First-principles data

Crystal; Space group; Case; Theory; Remark; Result; lab value
chalcopyrite MgSiAs2; -; -1% biaxial strain in the (110) plane; hybrid DFT (HSE06); -; computed lowest direct bandgap 1.771 eV; unstrained MgSiAs2 (I-42d): band gap = 1.83 eV
Y2CN2O2; P-3m1; +1.5% biaxial strain in the (0001) plane; hybrid DFT (HSE06); -; computed lowest direct bandgap 5.039 eV; -
CO2; R-3m; at 6 GPa; GW (G0W0 from r2SCAN); -; computed lowest direct bandgap 11.98 eV; -
KRb3S2; P-4m2; -; DFT (r2SCAN); -; computed lowest direct bandgap 2.438 eV; -
Heusler VGaFe2; -; -2.25% biaxial strain in the (001) plane, other dimensions held; hybrid DFT (HSE06); doubtful; computed lowest direct bandgap 1.806 eV; -
SnCN2; P6_3/mmc; -; hybrid DFT (HSE06); doubtful; computed lowest direct bandgap 2.210 eV; -
KHS; P2_1/m; -; hybrid DFT (HSE06); -; computed lowest direct bandgap 4.374 eV; -
Al3NP2; P3m1; at 20 GPa; hybrid DFT (HSE06); -; computed lowest direct bandgap 0.957 eV; -
Al2Be2Si2P5N; P1; -2.4% uniaxial strain along [100]; DFT (PBEsol); -; computed lowest direct bandgap 0.787 eV; -
CaK2GeO4; I-4; -; DFT (r2SCAN); -; computed lowest direct bandgap 4.081 eV; -
GaAlZn2Ag2Te6; P1; -; DFT (LDA); doubtful: the gap is so narrow that the bands may be crossed or inverted; computed lowest direct bandgap 0.151 eV; -
Ge3N4; P31c; +3.6% biaxial strain in the (11-20) plane, other dimensions held; hybrid DFT (HSE06); -; computed lowest direct bandgap 3.103 eV; -
beta-cristobalite SiO2; I-42d; +1.5% biaxial strain in the (100) plane; DFT (PBEsol); -; computed lowest direct bandgap 5.708 eV; unstrained SiO2 (P42/mnm): optical gap = 8.75 eV (single crystal, 290 K, optical absorption threshold)
zinc-blende AlAs; -; at 1.5 GPa; GW (G0W0 from PBE); -; computed lowest direct bandgap 3.129 eV; AlAs (F-43m) at ambient pressure: smallest direct gap = 3.02 eV
kesterite SnAg2CdS4; -; -; hybrid DFT (HSE06); -; "computed lowest direct bandgap 1.534 eV; directionally averaged hole effective mass (harmonic mean) 0.485 mₑ"; -
GaInS2Se; Cmc2_1; -2.25% uniaxial strain along [010]; r2SCAN+D3(BJ); -; computed lowest direct bandgap 1.992 eV; -